DFT results

1. orthorhombic CoCuAl₂ (Imm2): GAM (remark: doubtful: it relaxed to a cell whose proportions differ from the given one's by over 8%) mean atomic volume 12.5 Å³/atom
2. rhombohedral ordered Mg₀.₂₅Cd₀.₇₅S₀.₂₅Se₀.₇₅ (R3m), under biaxial strain of -1% in the (0001) plane: r2SCAN mean atomic volume 27.0 Å³/atom
3. orthorhombic NaInSeTe (I2₁2₁2₁): r2SCAN mean atomic volume 33.9 Å³/atom
4. ZB GaAs, uniaxial [001] strain of +4.5%: GFN1-xTB (tight binding) mean atomic volume 24.5 Å³/atom [experiment: unstrained GaAs (F-43m): volume = 22.59 Å³/atom (diffraction)]
5. In3AlP2Sb2 (Pmm2): PET-OMat-S+D3(BJ) (machine-learned potential) mean atomic volume 28.5 Å³/atom
6. rhombohedral Ge₂O₃ (R3̄): rVV10 mean atomic volume 13.8 Å³/atom
7. rhombohedral CaTaN₂ (R3̄m): BEEF-vdW mean atomic volume 12.2 Å³/atom
8. monoclinic ordered CuZn₀.₅Cd₀.₅VO₄ (C2/m), under biaxial strain of +4.5% in the (001) plane: PET-OMat-S (machine-learned potential) mean atomic volume 13.0 Å³/atom
9. monoclinic SrNbSbO₆ (Cm): optB86b-vdW mean atomic volume 14.9 Å³/atom
10. rhombohedral ordered AgSn₀.₅Ge₀.₅Br₃ (R3), uniaxial [0001] strain of -1.5%: PET-MAD-S 1.6+D3(BJ) (machine-learned potential) mean atomic volume 30.8 Å³/atom
11. orthorhombic V₂NiSi₂ (Immm): r2SCAN mean atomic volume 12.5 Å³/atom
12. monoclinic ordered CuAlSe₀.₅S₀.₅Te (C2): r2SCAN mean atomic volume 23.5 Å³/atom
13. MgCu5 (P-62m): PBEsol mean atomic volume 12.3 Å³/atom
14. RbScO2 (P63/mmc), at 4.5 GPa: BEEF-vdW mean atomic volume 14.6 Å³/atom [experiment: RbScO2 (P63/mmc) at ambient pressure: volume = 14.63 Å³/atom (diffraction)]
15. triclinic Li₂ZnSnS₃Se (P1): HSE06 mean atomic volume 22.2 Å³/atom
16. 1T-HfS2 (P-3m1): PET-OMat-S+D3(BJ) (machine-learned potential) mean atomic volume 21.5 Å³/atom
17. rhombohedral CoZrF₆ (R3̄), at a pressure of 3 GPa: HISS mean atomic volume 13.4 Å³/atom [experiment: CoZrF6 (Fm-3m) at ambient pressure: volume = 15.93 Å³/atom (diffraction)]
18. rhombohedral Ge₆SiC (R3m), uniaxial [0001] strain of +1%: MACE-MPA-0 (machine-learned potential) mean atomic volume 20.3 Å³/atom
19. Hf3ZrO8 (P-43m): LDA mean atomic volume 10.5 Å³/atom
20. CuAuSn (I4/mmm), +3% uniaxial strain along [110]: r2SCAN mean atomic volume 18.3 Å³/atom
21. tetragonal ordered CdS₀.₂₅Se₀.₅Te₀.₂₅ (P4̄m2), at a pressure of 6 GPa: r2SCAN mean atomic volume 26.7 Å³/atom
22. geikielite (MgTiO₃) (R3̄): r2SCAN mean atomic volume 10.2 Å³/atom [experiment: volume = 10.25 Å³/atom (diffraction)]
23. tetragonal SrMgLaIn (P4mm): PET-MAD-S 1.6 (machine-learned potential) mean atomic volume 33.1 Å³/atom
24. perovskite LaScO₃, under biaxial strain of +1.6% in the (001) plane: r2SCAN mean atomic volume 13.6 Å³/atom [experiment: unstrained LaScO3 (Pnma): volume = 13.31 Å³/atom (diffraction)]